Computed values

MACE-MPA-0 (machine-learned potential) predicts that ordered Co2Si0.25Ge0.75 (space group Imm2) (at a pressure of 4 GPa) has an average volume per atom of 11.3 A^3/atom. PBEsol predicts that ordered InP0.25Sb0.75 (space group P3m1) (ε_biax = +1.6% in the (0001) plane) has an average volume per atom of 33.0 A^3/atom. PBE gives N3NbTa2 (space group P-6) an average volume per atom of 11.5 A^3/atom. rVV10 predicts that AgInPCl (space group P-6m2) (at 2 GPa) has an average volume per atom of 25.6 A^3/atom. LAK gives WO3 (space group Pm-3m) an average volume per atom of 13.9 A^3/atom. Experimentally, WO3 (P21/c) has a volume of 13.22 Å³/atom (diffraction). PBE gives Ho3Co11C4 (space group P6/mmm) an average volume per atom of 11.4 A^3/atom. SevenNet-0 (machine-learned potential) gives NbO8TaV2 (space group C222) (ε_biax = -1.5% in the (001) plane) an average volume per atom of 12.7 A^3/atom. MACE-MPA-0 (machine-learned potential) predicts that MnTe (space group P6_3/mmc) (at a pressure of 1 GPa) has an average volume per atom of 23.2 A^3/atom. Experiment gives MnTe (P63/mmc) at ambient pressure a volume of 25.25 Å³/atom (diffraction). PBE predicts that B2 AlRu (space group Pm-3m) (ε_[001] = -2.4%, uniaxial) has an average volume per atom of 13.4 A^3/atom. When unstrained AlRu (Pm-3m) is measured, the volume is 13.39 Å³/atom (diffraction). GFN1-xTB (tight binding) predicts that ordered MoS1.5Se0.5 (space group P2_1/m) (remark: doubtful: it relaxed to a cell whose proportions differ from the given one's by over 8%) has an average volume per atom of 18.5 A^3/atom. PW91 gives SeZn (space group Fm-3m) an average volume per atom of 19.3 A^3/atom. When SeZn (F-43m) is measured, the volume is 22.76 Å³/atom (diffraction). PET-OMAD-S (machine-learned potential) predicts that SbCoO3 (space group P4mm) (at 6 GPa) has an average volume per atom of 10.4 A^3/atom. PBE gives BePtS3 (space group Cmcm) (at a pressure of 4 GPa) an average volume per atom of 17.7 A^3/atom. PET-OMat-S (machine-learned potential) predicts that GaO3Sc (space group R-3c) has an average volume per atom of 12.0 A^3/atom. PBEsol predicts that GaInO4Zn (space group R3m) (ε_[11-20] = -1.5%, uniaxial) has an average volume per atom of 11.7 A^3/atom. r2SCAN gives C7Sn (space group P-43m) an average volume per atom of 8.1 A^3/atom. PBEsol predicts that AlNb3PtTa3 (space group R3) (ε_biax = +2.25% in the (0001) plane) has an average volume per atom of 17.3 A^3/atom. rev-vdW-DF2 predicts that I3Si (space group C2/m) has an average volume per atom of 40.9 A^3/atom. In the lab, I3Si (R-3) shows a volume of 40.90 Å³/atom (173 K, diffraction). r2SCAN predicts that InAlO3 (space group P63/mmc) (+1% biaxial strain in the (10-10) plane) has an average volume per atom of 11.0 A^3/atom. PBEsol gives B3N5Sb2 (space group R3m) (at a pressure of 5 GPa) an average volume per atom of 9.2 A^3/atom. PBEsol gives LaNaO6Zr2 (space group Cm) an average volume per atom of 13.9 A^3/atom. SevenNet-0 (machine-learned potential) predicts that beta-Ga2O3 (space group C2/m) has an average volume per atom of 11.0 A^3/atom. Experimentally, Ga2O3 (C2/m) has a volume of 10.44 Å³/atom (273 K, diffraction). PBEsol predicts that AlAs3In3P (space group P3m1) has an average volume per atom of 26.1 A^3/atom. PBE predicts that BaBiLiO6Te (space group F-43m) has an average volume per atom of 13.1 A^3/atom.